Calculated properties

[DFT-PBEsol] niobium vanadium carbide NbVC (#156): atomic volume = 12.2 A^3/atom
[rigid-ion Morse (force field)] rhombohedral BaTiO3, (0001)-plane biaxial strain: +4.5% (remark: doubtful): atomic volume = 13.7 A^3/atom; vs measured: unstrained BaTiO3 (R3m): volume = 12.83 Å³/atom (diffraction)
[DFT-PBEsol] manganese nickel nitride Mn3NiN (#115), (001)-plane biaxial strain: +2.4%: atomic volume = 10.8 A^3/atom; vs measured: unstrained Mn3NiN (Pm-3m): volume = 11.74 Å³/atom (diffraction)
[DFT-PBEsol] La2AuAgAl6 (P4mm), +1% uniaxial strain along [010]: atomic volume = 20.7 A^3/atom
[MACE-MPA-0 (machine-learned potential)] intermetallic FeCo2Ni4Au (#25), (100)-plane biaxial strain: +2%: atomic volume = 12.2 A^3/atom
[MACE-MPA-0 (machine-learned potential)] magnesium cadmium zinc oxide MgCdZn4O6 (#156), uniaxially strained by +1% along [1-100]: atomic volume = 13.1 A^3/atom
[SevenNet-l3i5 (machine-learned potential)] InAlNSb (#156): atomic volume = 22.5 A^3/atom
[vdW-DF-C09] Ruddlesden-Popper Ba2SnO4 (#139), (001)-plane biaxial strain: -2.4%: atomic volume = 16.0 A^3/atom; vs measured: unstrained Ba2SnO4 (I4/mmm): volume = 16.17 Å³/atom (diffraction)
[DFT-r2SCAN] rock-salt TiN (Fm-3m), -0.5% uniaxial strain along [001]: atomic volume = 9.5 A^3/atom; vs measured: unstrained TiN (Fm-3m): volume = 9.49 Å³/atom (diffraction)
[DFT-PBEsol] iron tantalum oxide FeTaO4 (#22), uniaxially strained by -0.8% along [100]: atomic volume = 12.2 A^3/atom
[SevenNet-0 (machine-learned potential)] Ni2Pt2GeSi3 (Pm): atomic volume = 14.1 A^3/atom
[PET-MAD-S 1.6 (machine-learned potential)] VWCN (#25): atomic volume = 9.6 A^3/atom
[DFT-PBE] K2LaLuS4 (C2/m): atomic volume = 27.2 A^3/atom
[DFT-PBE] Ta6CAsN4 (#6), uniaxially strained by +3% along [100]: atomic volume = 13.1 A^3/atom
[vdW-DF-cx] VTaGe2Si2 (C2): atomic volume = 14.7 A^3/atom
[DFT-PBEsol] SnGeSiN4 (#6), (100)-plane biaxial strain: -2.4%: atomic volume = 12.6 A^3/atom
[DFT-PBEsol] GeSi2O6 (#15): atomic volume = 11.0 A^3/atom
[DFT-PBE] fluorite-type GeO2: atomic volume = 9.4 A^3/atom; vs measured: GeO2 (P42/mnm): volume = 9.22 Å³/atom (diffraction)
[PET-MAD-S 1.6 (machine-learned potential)] scandium yttrium aluminum nitride ScYAlN3 (#156): atomic volume = 11.4 A^3/atom
[rigid-ion Morse (force field)] Ti2GeO6 (C222): atomic volume = 18.5 A^3/atom
[DFT-r2SCAN] Sr2NbZrO6 (P4/mmm): atomic volume = 13.7 A^3/atom
[GFN1-xTB (tight binding)] Ga3PAs2 (P63mc), +0.8% biaxial strain in the (10-10) plane: atomic volume = 23.7 A^3/atom
[PET-OMat-S (machine-learned potential)] potassium aluminum molybdenum oxide KAlMo2O8 (#164), at 3 GPa: atomic volume = 15.2 A^3/atom
[DFT-PBE] Zr3TiO6Te2 (Pm): atomic volume = 17.3 A^3/atom
[PET-MAD-S 1.6 (machine-learned potential)] calcium silver arsenide CaAgAs (#189), (0001)-plane biaxial strain: -1.6%: atomic volume = 20.9 A^3/atom; vs measured: unstrained CaAgAs (P-62m): volume = 21.32 Å³/atom (diffraction)
[DFT-PBEsol] indium gallium nitride InGaN2 (#166): atomic volume = 11.0 A^3/atom
[DFT-PBEsol] Pt4GePb (#187): atomic volume = 16.6 A^3/atom
[MACE-MPA-0 (machine-learned potential)] Sr2PtO2S2 (Imm2): atomic volume = 19.8 A^3/atom
[DFT-PBEsol] cubic perovskite SrCoO3: atomic volume = 10.8 A^3/atom; vs measured: volume = 11.23 Å³/atom (diffraction)
[r2SCAN+SOC] zinc-blende HgTe: atomic volume = 35.4 A^3/atom; vs measured: volume = 33.50 Å³/atom (diffraction)
[PET-OMAD-S (machine-learned potential)] intermetallic SrZrPd2Bi2 (#160), uniaxially strained by -0.5% along [1-100]: atomic volume = 24.7 A^3/atom
[MACE-MPA-0 (machine-learned potential)] gallium aluminum oxide GaAlO3 (#167): atomic volume = 9.5 A^3/atom